Calculated properties

formula & space group & system & functional & remark & result & experiment \\
\hline
Sc4Pd3PtZn2 & Cm & - & r2SCAN meta-GGA & - & mean bond length at the Pd site for 10-fold coordination 2.785 Å; mean bond length at the Pt site for 10-fold coordination 2.778 Å & - \\
K2I2BrCl & P1 & - & HISS & - & calculated band-gap energy 3.38 eV & - \\
rhombohedral BaBiO3 & R-3 & +1.6% uniaxial strain along [0001], other dimensions held & r²SCAN+D3(BJ) & - & calculated band-gap energy 0.34 eV & - \\
TiMoReS6 & Cm & at 3 GPa & r²SCAN+rVV10 & - & electronic DOS in a window of about ±0.2 eV centered on the Fermi energy 0.175 states/eV per atom & - \\
Zn4InHg3Al4 & I4mm & - & optPBE-vdW & - & enthalpy of mixing ΔH_mix from the P4/nmm end members ZnInAl and ZnHgAl 1.454 meV/atom & - \\
BaN2 & I4/mmm & - & rVV10 & - & cell volume per atom 18.6 Å³/atom & BaN2 (C2/c): volume = 18.37 Å³/atom (295 K, diffraction) \\
tetragonal Cu2CdGeSe4 & - & (001)-plane biaxial strain: -3.6% & r2SCAN meta-GGA & - & lattice strain Δd/d0 of the (001) planes 4.803 % & - \\
SnO & P63mc & - & r²SCAN+rVV10 & - & calculated direct band gap 0.931 eV & SnO (P4/nmm): smallest direct gap = 2.27 eV \\
AgSnBr3 & P1 & - & ωB97X & - & calculated band-gap energy 7.43 eV & - \\
HfMnCu3Zn & R3m & - & PBEsol+SOC & not the ground state & total magnetic moment per atom 0.46 μB/atom & - \\
LuMoN3 & Ama2 & - & r²SCAN+rVV10 & - & mh* (harmonic average over directions) 0.786 m0 & - \\
C54 TiSi2 & Fddd & - & DFT (PBEsol) & - & λep 0.268; average distance an electron travels between collisions at room temperature 12.54 nm & - \\
TiNb4 & Fmmm & - & SOGGA & - & cell volume per atom 17.1 Å³/atom & - \\
Ba2Au3Ga & Pmm2 & - & PET-OMat-S (machine-learned potential) & - & cell volume per atom 29.1 Å³/atom & - \\
TiNiAl2 & P4/mmm & - & LAK & - & cell volume per atom 14.2 Å³/atom & - \\
LaGaSe2 & R-3m & - & DFT-LDA & - & cell volume per atom 27.3 Å³/atom & - \\
Pb4F4I3Br & I4mm & - & r²SCAN+rVV10+SOC & - & cell volume per atom 25.4 Å³/atom & - \\
AgInSe2 & R-3m & (11-20)-plane biaxial strain: -1.5% & r²SCAN+D4 & - & cell volume per atom 21.9 Å³/atom & unstrained AgInSe2 (I-42d): volume = 27.00 Å³/atom (diffraction) \\
Na2YBiTe4 & P2/m & - & HSE06 hybrid DFT & - & calculated band-gap energy 1.91 eV & - \\
Y3Ru2In & P4/mmm & - & WC & - & E_f -0.42 eV atom⁻¹ & - \\
SrCa2Al2As4 & C2/m & - & PET-OMat-S (machine-learned potential) & - & Hill shear modulus 23.08 GPa; polycrystalline Young's modulus (Hill) 56.83 GPa; VRH Poisson's ratio 0.231; polycrystalline longitudinal elastic wave velocity vl 4.302 km s⁻¹; polycrystalline transverse sound velocity 2.544 km s⁻¹; θD from the mean sound velocity 279.7 K & - \\
K2CrH5 & P4/mmm & - & HISS & - & total magnetic moment per atom 0.00 μB/atom & - \\
rock-salt PbSe & Fm-3m & +1.5% [110]/[001] shear strain & r2SCAN meta-GGA & - & energy relative to the unstrained structure 0.378 meV/atom; shearing stress (τ) 0.274 GPa & - \\
NiPt & R-3m & (10-10) biaxial strain, ε∥ = +2.25%, ε⊥ = 0 & rev-vdW-DF2 & - & electronic DOS in a window of about ±0.2 eV centered on the Fermi energy 1.579 states/eV per atom; mean magnitude of the group velocity on the Fermi surface 3.110 10⁵ m/s; spin polarisation near the Fermi level -67.26 %; highest spin magnetic moment among all atomic sites 0.775 μB & unstrained Ni0.5Pt0.5 (alloy, Fm-3m): ordered moment = 0.28 μB (for Ni, magnetic diffuse neutron scattering) \\
Cs4Au2PAs & Amm2 & - & DFT (PBEsol) & - & lowest Γ-point phonon frequency excluding acoustic modes (imaginary reported as negative) 32.74 cm^-1 & - \\
TiSiO4 & Cmmm & - & rMS-RPBEl & - & calculated band-gap energy 1.39 eV & - \\
MgCu2SiS2Se2 & Fmm2 & - & DFT (PBEsol) & - & polycrystalline transverse sound velocity 2.521 km s⁻¹; θD from the mean sound velocity 311.3 K & - \\
SrTiPt2In & I-4m2 & in the SrTiPt2Al lattice & HSE06 hybrid DFT & - & lowest Γ-point phonon frequency excluding acoustic modes (imaginary reported as negative) 74.68 cm^-1 & - \\
Al5P2As2Sb & R3m & at 3 GPa & HSE06 hybrid DFT & - & calculated band-gap energy 0.79 eV & - \\
SrCa3Ge2O8 & Pm & - & r²SCAN0 & - & cell volume per atom 12.0 Å³/atom & - \\
Lu2MoO6 & I-42m & - & DFT (PBEsol) & - & Hill shear modulus 45.98 GPa; polycrystalline Young's modulus (Hill) 124.5 GPa; elastic stiffness c11 177.3 GPa; elastic stiffness c12 125.4 GPa; elastic stiffness c13 110.4 GPa & - \\
RuAg & P3m1 & in the RuIr lattice & DFT-LDA & - & electronic DOS in a window of about ±0.2 eV centered on the Fermi energy 0.959 states/eV per atom & - \\